tetragonal MnFe2ZnN [P4/mmm], -1% (110) biaxial strain | r²SCAN | volume 11 Å³ per atom
trigonal MgZn2O3 [P-3m1] | r²SCAN | volume 10 Å³ per atom
B2 YZn, 2 GPa | r²SCAN | volume 22 Å³ per atom [observed: YZn (Pm-3m) at ambient pressure: volume 22.90 Å³/atom (diffraction)]
Mg5ZnO6 [P-6m2] | r²SCAN | volume 11 Å³ per atom
2H delafossite copper(I) aluminate | rigid-ion Morse (force field) | volume 10 Å³ per atom [observed: volume 9.99 Å³/atom (diffraction)]
kesterite-type copper zinc tin selenide, +2% (001) biaxial strain | r²SCAN+D3(BJ)-ATM | volume 23 Å³ per atom [observed: unstrained Cu2ZnSnSe4 (I-42m): volume 22.93 Å³/atom (diffraction)]
Zr3SeS5 [R3], -0.5% biaxial strain in the (0001) plane | HSE06+D3 | volume 24 Å³ per atom
CoAu2In2 [P3m1] | optPBE-vdW | volume 20 Å³ per atom
hexagonal Sr2Ag6Al3Ga [P-6m2] | SCAN+rVV10 | volume 20 Å³ per atom
monoclinic BaMnSO [P2_1/m], -1% (010) biaxial strain | r²SCAN | volume 20 Å³ per atom
monoclinic Al4GaNPAs3 [Cm] | PET-MAD-S 1.6 (machine-learned potential) | volume 20 Å³ per atom
Ga3P2Sb [I-4m2], at 3 GPa | DFT-LDA | volume 22 Å³ per atom
rhombohedral ScTiP2 [R-3m], 15 GPa | MACE-MPA-0 (machine-learned potential) | volume 15 Å³ per atom
tetragonal BSi2P [I-42d], 6 GPa | GGA-PBEsol | volume 14 Å³ per atom
AlPOTeSe2 [P1] | HSE | volume 26 Å³ per atom
Ti2Ag [I4/mmm] | AM05 | volume 17 Å³ per atom